First-principles data

Within HSE06 hybrid DFT, ZrTi₃N₂ in Imma, #74 (at p = 8 GPa) is found to have a volume of 12.6 Å³/atom.
Within PBEsol+D3, SrCu₂Te₂ in I4/mmm, #139 is found to have a volume of 23.2 Å³/atom.
YHfGe in P4/nmm was studied in MS0, where its volume equals 22.6 Å³/atom.
Within GGA-PBEsol, CaZrNb₂B₈ in Immm, #71 is found to have a volume of 9.8 Å³/atom.
Within DFT-LDA, Ta₃ZrC₄ in Pmmm, #47 is found to have a volume of 11.2 Å³/atom.
Within MACE-MPA-0 (machine-learned potential), Al₂Ga₃P₃Se₃ in Pm, #6 is found to have a volume of 23.0 Å³/atom.
Cd₃Hg₂Te₅ in R3m, #160 was studied in PET-OMAD-S+D3(BJ) (machine-learned potential), where its volume equals 33.1 Å³/atom.
Within PET-OMat-S (machine-learned potential), Ta₂Nb₂VN₅ in P6̄m2, #187 is found to have a volume of 10.6 Å³/atom.
Within GFN1-xTB (tight binding), CoNi₃Si₈ in Pm3̄m, #221 (-1.5% axial strain in the [110] direction) is found to have a volume of 14.5 Å³/atom.
Al₂CO in I4̄2d, #122 was studied in PET-OMat-S (machine-learned potential), where its volume equals 11.4 Å³/atom.
trigonal BaSi₂ in P3̄m1, #164 (at p = 2 GPa) was studied in r2SCAN meta-GGA, where its volume equals 24.7 Å³/atom. In experiments on BaSi2 (P-3m1) at ambient pressure, the volume is 25.20 Å³/atom (diffraction).
Ca2CuO3 in Immm was studied in GGA-PBEsol, where its volume equals 12.2 Å³/atom. Experimentally, it has a volume of 12.56 Å³/atom (diffraction).
CsNO3 in Pmmn (-1% biaxial strain in the (100) plane) was studied in GGA-PBEsol, where its volume equals 17.1 Å³/atom. In the lab, unstrained CsNO3 (P31) shows a volume of 17.70 Å³/atom (diffraction).
In3AlP2As2 in C2 was studied in vdW-DF3-opt1, where its volume equals 25.4 Å³/atom.
CaRhO₆Cl in P312, #149 was studied in LAK, where its volume equals 11.8 Å³/atom.
Within GGA-PBEsol, Ag₂Hg₂P₂Se₃S₅ in P1, #1 is found to have a volume of 22.3 Å³/atom.
Within PET-OMAD-S (machine-learned potential), Cd₂Si in Fm3̄m, #225 is found to have a volume of 21.5 Å³/atom.
Ti₂ZrMo₂ in R3̄m, #166 was studied in MACE-MPA-0 (machine-learned potential), where its volume equals 17.4 Å³/atom.
Within r2SCAN meta-GGA, TiWAl in I4mm, #107 is found to have a volume of 15.8 Å³/atom.
AlB2-type HfB₂ (-3% axial strain in the [112̄0] direction) was studied in r2SCAN meta-GGA, where its volume equals 9.7 Å³/atom. Experiment gives unstrained HfB2 (P6/mmm) a volume of 9.90 Å³/atom (diffraction).
MgLa₂ in P4/mmm, #123 was studied in MACE-MPA-0 (machine-learned potential), where its volume equals 33.1 Å³/atom.
PdSiS₄ in P1̄, #2 was studied in r2SCAN+D3(BJ), where its volume equals 18.5 Å³/atom.
Within MS1, CsYIn₂Br₃Cl₃ in P1, #1 is found to have a volume of 39.8 Å³/atom.
B₃N₂P in I4̄m2, #119 was studied in GGA-PBEsol, where its volume equals 7.6 Å³/atom.
Cd₃ZnSeTe₃ in R3m, #160 ((101̄0) plane strained biaxially by -2.25%) was studied in Stillinger-Weber (force field), where its volume equals 30.1 Å³/atom.
Within GGA-PBEsol, Heusler TaNi₂Al ((001) plane strained biaxially by +1%) is found to have a volume of 13.0 Å³/atom.
Within r2SCAN+SOC, HgZn₈ in I4/mmm, #139 is found to have a volume of 15.3 Å³/atom.
Within HISS, ZnGa₂SnN₄ in I4̄, #82 is found to have a volume of 12.1 Å³/atom.
Within optB88-vdW, InZrCu₄ in F4̄3m, #216 is found to have a volume of 15.0 Å³/atom.
lonsdaleite Si ((0001) plane strained biaxially by +1.5%) was studied in GGA-PBEsol, where its volume equals 20.6 Å³/atom. In experiments on unstrained Si (Fd-3m), the volume is 20.02 Å³/atom (300 K, diffraction).
Sc₃Zr in P4/mmm, #123 was studied in rSCAN, where its volume equals 24.3 Å³/atom.
LuTaP₂ in P6₃/mmc, #194 was studied in r2SCAN+rVV10, where its volume equals 17.8 Å³/atom.